When CdTl4I6 (P4/mnc) is measured, a = 9.229, c = 9.605 Å (293 K, diffraction). With PBEsol, we obtain for tetragonal CdTl₄I₆ [P4/mnc] an a of 9.005 Å and a cell length c of 9.601 Å. In experiments on LiCl (Fm-3m), a = 5.14 Å (rock-salt, 323 K, salt in PDMS foam, dry N2, partly dehydrated, in situ XRD). With PBE+D3, we obtain for rocksalt LiCl [Fm-3m] an a of 5.036 Å. Experimentally, NaNiO2 (C2/m) has a = 5.321, b = 2.844, c = 5.582 Å (powder diffraction, on the paper's own axes). With r2SCAN0, we obtain for O'3-NaNiO2 [C2/m] an a of 5.297 Å, a cell length b of 2.789 Å, a cell length c of 5.550 Å and an interaxial angle β of 110.93 deg. With rVV10, we obtain for monoclinic Li₂WO₆Te [P2₁/c] an a of 5.426 Å, a cell length b of 13.128 Å, a cell length c of 8.553 Å and an interaxial angle β of 125.24 deg. In the lab, TiBi12O20 (I23) shows a = 10.188 Å (X-ray diffraction). Calculations on cubic TiBi₁₂O₂₀ [I23] with MS2 yield an a of 10.155 Å. In the lab, Cs5P5Se12 (P-4) shows a = 13.968, c = 7.546 Å (292 K, diffraction). Calculations on tetragonal Cs₅P₅Se₁₂ [P-4] with r2SCAN+D4 yield an a of 14.006 Å and a cell length c of 7.569 Å. As measured, MnCO3 (R-3c) has a = 4.773, c = 15.642 Å (295 K, diffraction). With r²SCAN, we obtain for rhodochrosite (MnCO₃) an a of 4.772 Å and a cell length c of 15.580 Å. Calculations on monoclinic ICl [P2₁/c] with r2SCAN+D3 yield an a of 12.010 Å, a cell length b of 4.338 Å, a cell length c of 11.736 Å and an interaxial angle β of 115.92 deg. In the lab, Mn7SiO12 (I41/acd) shows a = 9.408, c = 18.668 Å (braunite). Calculations on braunite Mn₇SiO₁₂ with PBE+D3 (remark: D3 may have made this false) yield an a of 9.484 Å and a cell length c of 18.656 Å. In experiments on GaInO3 (P63/mmc), a = 3.31, c = 12.039 Å (diffraction). With HSE06, we obtain for hexagonal GaInO₃ [P6₃/mmc] an a of 3.317 Å and a cell length c of 12.045 Å. When V2CAs (P63/mmc) is measured, a = 3.113 Å (powder, X-ray diffraction). With revPBE, we obtain for V₂CAs MAX phase an a of 3.121 Å and a cell length c of 11.458 Å. Experiment gives AgI (P63mc) a = 4.58, c = 7.49 Å (hexagonal, X-ray diffraction). With PBEsol, we obtain for β-AgI [P63mc] an a of 4.569 Å and a cell length c of 7.448 Å. As measured, Rh3Hf (Pm-3m) has a = 3.916 Å (Cu3Au type). With SCAN, we obtain for L12 Rh₃Hf an a of 3.892 Å. Measurements on AlSb (F-43m) find a = 6.14 Å (zincblende, 298 K). Calculations on cubic AlSb [F-43m] with rev-vdW-DF2 yield an a of 6.195 Å. In experiments on CdCl2 (R-3m), a = 3.854, c = 17.46 Å (hexagonal). Calculations on rhombohedral CdCl₂ [R-3m] with HSE06+D3 yield an a of 3.834 Å and a cell length c of 17.233 Å. Measurements on Rh2Y (Fd-3m) find a = 7.459 Å (C15 Cu2Mg type). Calculations on cubic Rh₂Y [Fd-3m] with r2SCAN+rVV10 yield an a of 7.472 Å. Experimentally, PdS (P42/m) has a = 6.429, c = 6.611 Å (tetragonal, single crystal, X-ray diffraction). With HSE06, we obtain for vysotskite (PdS) an a of 6.452 Å and a cell length c of 6.618 Å. When SnSe (Pnma) is measured, a = 11.507, b = 4.155, c = 4.447 Å (orthorhombic GeSe-type, Pnma setting, powder diffraction, on the paper's own axes). Calculations on orthorhombic SnSe [Pnma] with SCAN yield an a of 11.570 Å, a cell length b of 4.106 Å and a cell length c of 4.698 Å. Calculations on orthorhombic SnGaKSe₄ [I222] with LDA yield an a of 6.339 Å, a cell length b of 7.899 Å and a cell length c of 7.904 Å. As measured, Gd2Ba3P4S16 (Pbcn) has a = 19.127, b = 10.28, c = 12.648 Å (293 K, diffraction, on the paper's own axes). Calculations on orthorhombic Gd₂Ba₃P₄S₁₆ [Pbcn] with r²SCAN yield an a of 19.315 Å and a cell length b of 10.366 Å. As measured, FeTi (Pm-3m) has a = 2.975 Å (CsCl type). Calculations on B2 FeTi with PBEsol yield an a of 2.916 Å. As measured, FeTe (P4/nmm) has a = 3.81, c = 6.276 Å (powder X-ray diffraction). With vdW-DF-cx, we obtain for tetragonal FeTe [P4/nmm] an a of 3.594 Å and a cell length c of 6.363 Å. When MoI2 (Cmce) is measured, a = 15.803, b = 12.562, c = 12.562 Å (diffraction, on the paper's own axes). With PBE0, we obtain for orthorhombic MoI₂ [Cmce] (remark: it relaxed far from the starting structure) an a of 17.415 Å, a cell length b of 12.779 Å and a cell length c of 12.772 Å. Experiment gives BaFe12O19 (P63/mmc) a = 5.88, c = 23.19 Å (M-type hexaferrite, single crystal, bulk, flux grown, XRD). With HSEsol, we obtain for BaFe12O19 [P63/mmc] an a of 5.842 Å and a cell length c of 22.925 Å. In experiments on Au (Fm-3m), a = 4.07 Å (face-centered cubic, 293 K, printed as angstrom, possibly old kX scale). Calculations on cubic Au [Fm-3m] with PBE yield an a of 4.157 Å. Experiment gives CuMg2 (Fddd) a = 5.284, b = 9.07, c = 18.25 Å (diffraction, on the paper's own axes). Calculations on orthorhombic CuMg₂ [Fddd] with r²SCAN yield an a of 5.219 Å, a cell length b of 8.943 Å and a cell length c of 18.151 Å. Experimentally, ZnAl2O4 (Fd-3m) has a = 8.089 Å (295 K, synchrotron powder X-ray diffraction). With r2SCAN+rVV10, we obtain for ZnAl2O4 spinel [Fd-3m] an a of 8.062 Å. In experiments on RbPb2Br5 (I4/mcm), a = 8.43, c = 14.5 Å (K3_4). With r2SCAN0, we obtain for RbPb2Br5 [I4/mcm] an a of 8.460 Å and a cell length c of 14.846 Å. In experiments on YbCl2 (Pbca), a = 6.7, b = 13.18, c = 6.96 Å (diffraction, on the paper's own axes). With PBE, we obtain for orthorhombic YbCl₂ [Pbca] an a of 6.741 Å, a cell length b of 13.243 Å and a cell length c of 6.953 Å. As measured, TaN (Fm-3m) has a = 4.33 Å (cubic). Calculations on rocksalt TaN with r2SCANh yield an a of 4.386 Å. Experiment gives LiOH (P4/nmm) a = 3.553, c = 4.348 Å. Calculations on tetragonal LiOH [P4/nmm] with r²SCAN yield an a of 3.510 Å and a cell length c of 4.280 Å. Measurements on Bi4CsTe6 (C2/m) find a = 51.92, b = 4.402, c = 14.512 Å (single crystal, 293 K, single-crystal X-ray diffraction, on the paper's own axes). With revPBE, we obtain for monoclinic Bi₄CsTe₆ [C2/m] (remark: it relaxed far from the starting structure) an a of 53.475 Å, a cell length b of 4.498 Å, a cell length c of 15.166 Å and an interaxial angle β of 98.19 deg.